formula & symmetry & system & theory & remark & result & measured \\
\hline
In2N2Sr & P63/mmc & v_{Sr}^{0} defect, supercell of 40 atoms & DFT (r2SCAN) & - & avg. 1NN radial relaxation around the defect (+ outward, − inward) 0.119 Å; largest atomic shift in the host crystal 0.128 Å & - \\
Ir5PZr & P4/mmm & Nb_{Zr} defect, 1-in-4 replacement & MACE-MPA-0 (machine-learned potential) & - & substitution energy 0.6 eV & - \\
ScPdP & Pnma & neutral Pd-on-P antisite, 24-atom cell, from the pure elements & PET-MAD-S 1.6+D3(BJ) (machine-learned potential) & - & ΔEf 2.3 eV & - \\
SrIrRhO6 & P312 & - & DFT (LDA) & doubtful: it includes the strain energy of another functional's geometry & alloy formation enthalpy from the P-31m parent compounds SrIr2O6 and SrRh2O6 -31.23 meV per atom & - \\
SiGe & Pmma & Sb substituting for Si, 1 in 16 & hybrid DFT (HSE06) & - & theoretical width of the largest electronic gap close to EF 0.872 eV; theoretical gap between the highest occupied and lowest unoccupied levels 0.000 eV & Si0.5Ge0.5 (alloy, amorphous): optical gap 1.45 eV (film, hydrogenated a-Si,Ge:H, about 50 at.% Ge, glow discharge, Tauc plot) \\
C2MoN2Zr3(010) surface & Cm & t_film = 4.8 Å & hybrid DFT (HSE06) & - & work function Φ 3.2 eV & - \\
silicon disulfide & - & slab model of the (010) surface, thickness ~12 Å, Te replacing the outermost S atoms & DFT (LDA) & - & ionization potential (IP) 5.6 eV & - \\
Ca5Ge3O11 & P-1 & Bi_{Ge} defect (site 3 of 3), 1-in-6 replacement & DD-r2SCANH & - & theoretical gap between the highest occupied and lowest unoccupied levels 3.636 eV; net magnetic moment of the simulation cell (spin only) 1 μ_B; largest atomic spin magnetic moment 0.384 μ_B & - \\
Ba2BiCaO6 & R-3 & v_{O}^{0} defect, supercell of 30 atoms & WC & - & density of states within about 0.4 eV of the Fermi energy 0.614 states/eV per atom & - \\
CsNbTe4Tl2 & I-42m & - & PET-OMat-S (machine-learned potential) & - & E_form -0.5 eV per atom & - \\
InGa3Al2As6 & Pm & neutral Al vacancy (site 1 of 2), 48-atom cell & DFT (r2SCAN) & - & avg. 1NN radial relaxation around the defect (+ outward, − inward) -0.172 Å; largest atomic shift in the host crystal 0.378 Å & - \\
AlCoCu(100) surface & P21/m & t_film = 7.7 Å & r2SCAN+rVV10 & - & density of states within about 0.2 eV of the Fermi energy 0.483 states/eV per atom; spin polarisation near the Fermi level -26.87 %; largest atomic spin magnetic moment 1.805 μ_B & - \\
As5Ga6Sb & Pmm2 & Sn_{As} defect (site 2 of 3), 1-in-20 replacement & DFT (r2SCAN) & doubtful & substitution energy 1.6 eV & - \\
hcp barium metal(10-10) surface & P63/mmc & t_film = 7.5 Å & HSE03 & - & theoretical band-gap energy 0.0 eV & bulk Ba (Im-3m): band gap 0 eV (a metal, no gap) \\
AgCrTiS4 & P2 & Ta substituting for Ti (site 2 of 2), 1 in 4 & PBEsol+DMFT & - & highest long-lived on-site d-electron moment in the paramagnetic (PM) phase 3.035 μ_B; maximum short-time (τ = 0) d-shell moment 3.276 μ_B & - \\
GeNi2Sr & R-3m & - & PET-OMat-S (machine-learned potential) & without LO-TO splitting & highest Γ-point phonon frequency 253 cm-1 & - \\
Cd2S2TeZn & Cm & - & DFT-PBEsol & - & bulk modulus B 57 GPa & - \\
Ga10La2Pd & - & slab model of the (101) surface, thickness ≈ 13 Å, indices referred to the ordered cell, In substituted for the outermost Ga & HSE12s & - & theoretical band-gap energy 0.0 eV & - \\
Cd4LaMg2Y & P4/mmm & - & hybrid DFT (HSE06) & - & mean atomic volume 25 Å3/atom & - \\
Fe5MnPdPt & Amm2 & - & PBEsol+DMFT & - & highest long-lived on-site d-electron moment in the paramagnetic (PM) phase 3.699 μ_B; maximum short-time (τ = 0) d-shell moment 3.832 μ_B & - \\
Nb5Ru6Pt & Immm & (001) surface, 12.7 Å film & hybrid DFT (HSE06) & - & theoretical band-gap energy 0.0 eV & - \\
Co2GaSc3 & P4/mmm & - & HSEsol & - & density of states within about 0.4 eV of the Fermi energy 0.323 states/eV per atom; spin polarisation near the Fermi level 27.69 %; largest atomic spin magnetic moment 1.493 μ_B & - \\
Ag2HgGeTe2S2 & C2 & - & PBE0 & - & theoretical band-gap energy 1.7 eV & - \\
AsCa2CdSb(100) surface & Cmc21 & t_film = 8.8 Å & HSEsol & - & ionization potential (IP) 4.0 eV & - \\
CuNi3O4 & Fmmm & - & MACE-MPA-0 (machine-learned potential) & - & vt (polycrystal) 2.456 km s⁻¹; ΘD (elastic) 370.5 K & - \\
Heusler AlCo2Nb & - & Mo_{Nb} defect, 1-in-8 replacement & DFT-PBEsol & - & substitution energy 0.9 eV & - \\
Cu2LaS2Te2Y & Pc & - & hybrid DFT (HSE06) & - & bulk modulus B 65 GPa & - \\
MnPPd & P4/nmm & - & DFT-PBEsol & - & mean atomic volume 13 Å3/atom & - \\
Ir3Mg2Sb & - & slab model of the (10-10) surface, thickness ≈ 8 Å, indices referred to the ordered cell, Zn substituted for the outermost Mg & DFT (r2SCAN) & - & density of states within about 0.2 eV of the Fermi energy 0.573 states/eV per atom & - \\
Cs2SbTl & Imm2 & - & PET-MAD-S 1.6 (machine-learned potential) & without LO-TO splitting & highest Γ-point phonon frequency 120 cm-1 & - \\
YTaN2 & P63/mmc & (11-20) surface, 7.9 Å film & r2SCAN+SOC & - & work function Φ 3.2 eV & - \\
AlAu & Pnma & Ga_{Au} defect, with 25% gallium & DFT (r2SCAN) & doubtful: the cells may differ in a second way, such as a distortion that only some of them made, so their differences needn't come from the stated change & density of states within about 0.4 eV of the Fermi energy 0.244 states/eV per atom & - \\